Computed values

Crystal; Symmetry; System; Functional; Remark; Result; observed
titanium aluminum nitride Ti2AlN; P63/mmc, no. 194; +1.6% [0001] uniaxial strain, lateral dimensions fixed; rSCAN; -; mean density of states in a window of roughly ±0.2 eV centred on EF 0.460 states/eV per atom; -
Y-Zn-Ga compound Y3Zn2Ga; P-3m1, no. 164; biaxially strained by +0.8% in the (0001) plane; rev-vdW-DF2; -; mean density of states in a window of roughly ±0.2 eV centred on EF 0.923 states/eV per atom; -
NbZnI4; C2/m; -; BEEF-vdW; -; mean density of states in a window of roughly ±0.2 eV centred on EF 0.766 states/eV per atom; -
Mn-Co compound MnCo3; P63/mmc, no. 194; biaxially strained by +2% in the (0001) plane; DFT (r2SCAN); -; "mean density of states in a window of roughly ±0.2 eV centred on EF 0.964 states/eV per atom; spin polarization near the Fermi level -70.27 %; maximum spin magnetic moment on a single atom 3.547 μ_B"; unstrained Co0.75Mn0.25 (alloy, Fm-3m): ordered moment = 0.6 μB (for Co, average moment)
nickel germanide Ni2Ge; P-62m, no. 189; -; DFT (LDA); -; mean density of states in a window of roughly ±0.2 eV centred on EF 0.340 states/eV per atom; -
Co2MgSi; Fm-3m; -; PBEsol+SOC; -; mean density of states in a window of roughly ±0.2 eV centred on EF 0.534 states/eV per atom; -
Ca-Pt-Ga compound CaPtGa6; P4/mmm, no. 123; biaxially strained by +1% in the (001) plane; DFT (r2SCAN); -; mean density of states in a window of roughly ±0.2 eV centred on EF 0.255 states/eV per atom; -
Mn2AlB2 MAB phase; Cmmm, no. 65; -; DFT-PBEsol; -; "mean density of states in a window of roughly ±0.2 eV centred on EF 0.547 states/eV per atom; spin polarization near the Fermi level 17.83 %; maximum spin magnetic moment on a single atom 0.346 μ_B"; ordered moment = 0.71 μB (for Mn, at 1.6 K, by neutron diffraction)
Ag-Ni compound Ag8Ni; I4/mmm, no. 139; biaxially strained by +3% in the (001) plane; DFT (LDA); doubtful; mean density of states in a window of roughly ±0.2 eV centred on EF 0.347 states/eV per atom; -
Rh-Fe compound Rh8Fe; I4/mmm, no. 139; at 4 GPa; DFT (r2SCAN); -; "mean density of states in a window of roughly ±0.2 eV centred on EF 1.212 states/eV per atom; spin polarization near the Fermi level 19.87 %; maximum spin magnetic moment on a single atom 3.194 μ_B"; -
Cr2Pd3Pt5; Pm; no spin; hybrid DFT (HSE06); -; "mean density of states in a window of roughly ±0.2 eV centred on EF 0.675 states/eV per atom; total energy with respect to the ferromagnetically initialized calculation 2094 meV per Cr atom"; -
L10 FeNi; -; -; WC; -; "mean density of states in a window of roughly ±0.2 eV centred on EF 0.642 states/eV per atom; average Fermi velocity 4.481 10⁵ m/s; spin polarization near the Fermi level -23.67 %; maximum spin magnetic moment on a single atom 2.518 μ_B"; Fe0.5Ni0.5 (alloy, Fm-3m): ordered moment = 2.54 μB (single crystal, for Fe, 300 K, disordered, neutron scattering)
Pt-Pd-Al compound PtPd2Al; P4/mmm, no. 123; same cell size and shape as PtPd2In; hybrid DFT (HSE06); -; "mean density of states in a window of roughly ±0.2 eV centred on EF 0.486 states/eV per atom; average Fermi velocity 5.548 10⁵ m/s"; -
La-Ir-Pt-Cd compound La2Ir5PtCd; Cm, no. 8; at 20 GPa; DFT (r2SCAN); -; mean density of states in a window of roughly ±0.2 eV centred on EF 0.812 states/eV per atom; -
magnesium scandium selenide Mg4ScSe5; I4/mmm, no. 139; -; MS0; -; mean density of states in a window of roughly ±0.2 eV centred on EF 0.228 states/eV per atom; -
Cu2SnGeO6; Pmm2, no. 25; -; DFT (LDA); -; mean density of states in a window of roughly ±0.2 eV centred on EF 0.461 states/eV per atom; -
La-Tb-Ag compound La2TbAg; I4/mmm, no. 139; -; DFT-PBEsol; -; "mean density of states in a window of roughly ±0.2 eV centred on EF 3.015 states/eV per atom; spin polarization near the Fermi level -56.02 %; maximum spin magnetic moment on a single atom 5.885 μ_B"; -
Sr2ScCuO6; Fm-3m; on the lattice of Sr2ScAuO6; vdW-DF; -; mean density of states in a window of roughly ±0.2 eV centred on EF 0.703 states/eV per atom; -
Si5C2Ge3; R3m; -; WC; -; mean density of states in a window of roughly ±0.2 eV centred on EF 0.129 states/eV per atom; -
Mg-Pd-Cd compound MgPd5Cd2; I4/mmm, no. 139; -; hybrid DFT (HSE06); -; mean density of states in a window of roughly ±0.2 eV centred on EF 0.176 states/eV per atom; -
AuAg4CuSn4; Pm; +2% biaxial strain in the (001) plane, other dimensions held; DFT-PBEsol; doubtful; mean density of states in a window of roughly ±0.2 eV centred on EF 0.328 states/eV per atom; -
Re-Ir compound Re3Ir; Pm-3m, no. 221; biaxially strained by +2% in the (001) plane; MN12-L; -; "mean density of states in a window of roughly ±0.2 eV centred on EF 0.713 states/eV per atom; average Fermi velocity 5.574 10⁵ m/s"; -
anti-NiAs-type NbN; -; optimized at 1.5 GPa, initially NiAs-type; hybrid DFT (HSE06); -; "mean density of states in a window of roughly ±0.2 eV centred on EF 0.193 states/eV per atom; average Fermi velocity 5.594 10⁵ m/s"; -
Pt-Zn compound PtZn8; I4/mmm, no. 139; +2% (001) biaxial strain, out-of-plane dimension fixed; DFT (r2SCAN); -; "mean density of states in a window of roughly ±0.2 eV centred on EF 0.258 states/eV per atom; mean in-plane stress (negative in compression) 4.015 GPa"; -